Calculated properties

| crystal | symmetry | system | theory | remark | result | expt. |
|---|---|---|---|---|---|---|
| Ca2RuAlO6 | Fm-3m | - | r²SCAN+D3(BJ) | not the ground state | largest local magnetic moment (spin contribution) 1.705 μ_B | - |
| Zr4GaN2S | P-6m2, hexagonal | Hf_{Zr} (site 2 of 2), 1 in every 16 substituted | DFT-PBEsol | - | substitution energy 0.1 eV | - |
| MoCrC | P3m1, trigonal | (11-20) slab, film thickness 7.3 Å | DFT-HSE06 | doubtful: it includes the strain energy of another functional's geometry | E_surf 3.3 J m-2 | - |
| Y4Hf3 | I4/mmm, tetragonal | - | DFT-PBEsol | - | near-Fermi-level density of states (DOS, window half-width ≈ 0.4 eV) 1.483 states/eV per atom | - |
| ScIrBi | F-43m, cubic | - | DFT-HSE06 | - | calculated energy band gap 0.0 eV | - |
| Mg2PdSn2 | - | (101) film, about 9 Å thick (on the ordered crystal's own axes), with In for the outermost Mg | DFT-PBEsol | - | calculated energy band gap 0.0 eV | - |
| 6R-TaS2 | - | In_{Ta} (site 1 of 2), 1 in every 8 substituted | DFT-r2SCAN | - | near-Fermi-level density of states (DOS, window half-width ≈ 0.4 eV) 0.419 states/eV per atom | - |
| pyrochlore Er2Sn2O7 | - | N_{O} (next to 4 Er), 1 in every 28 substituted | DFT-r2SCAN | - | calculated largest E_g near the Fermi energy 2.071 eV; calculated occupied-unoccupied gap 0.000 eV | - |
| MoVSe2Te2 | P-6m2, hexagonal | - | MVS | - | near-Fermi-level density of states (DOS, window half-width ≈ 0.4 eV) 0.427 states/eV per atom; DOS spin polarization near E_F 6.03 %; largest local magnetic moment (spin contribution) 1.167 μ_B | - |
| cubic Laves phase TaCr2 | - | Cd_{Cr}, 1 in every 16 substituted | LAK | doubtful: it includes the strain energy of another functional's geometry | substitution energy 2.1 eV | - |
| C49 TiSi2 | - | Ga_{Si} (12-fold site), 1 in every 36 substituted | MS-PBEl | - | near-Fermi-level density of states (DOS, window half-width ≈ 0.4 eV) 0.263 states/eV per atom | - |
| Hf3RhCo2 | P4/mmm, tetragonal | (110) slab, film thickness 8.9 Å | DFT-r2SCAN | - | work function φ 4.0 eV | - |
| CaY2Au2AgIn3 | Imm2 | - | DFT-HSE06 | - | cell volume per atom 23 Å3/atom | - |
| Mn2ZrGe2 | - | slab model of the (100) surface, thickness: approx. 8 Å, indexing: ordered cell, substitution: Ti for outermost Mn | DFT-r2SCAN | doubtful | near-Fermi-level density of states (DOS, window half-width ≈ 0.2 eV) 0.783 states/eV per atom; DOS spin polarization near E_F -10.40 %; largest local magnetic moment (spin contribution) 3.128 μ_B | - |
| ordered In0.6Al0.4As0.2Sb0.8 | C2, monoclinic | - | DFT-PBEsol | - | Voigt–Reuss–Hill shear modulus 25.17 GPa; modulus of elasticity (Hill average) 64.60 GPa; Poisson's ratio (Hill) 0.283; empirically estimated Vickers hardness 3.801 GPa; v_L (polycrystal) 4.011 km/s | - |
| tetragonal SrTiO3 | - | Lu_{Ti}, 1 in every 8 substituted | DFT-HSE06 | - | calculated largest E_g near the Fermi energy 3.124 eV; calculated occupied-unoccupied gap 0.000 eV; largest local magnetic moment (spin contribution) 0.092 μ_B | undoped SrTiO3 (perovskite, I4/mcm): band gap = 3.26 eV (single crystal, 3 K, optical absorption) |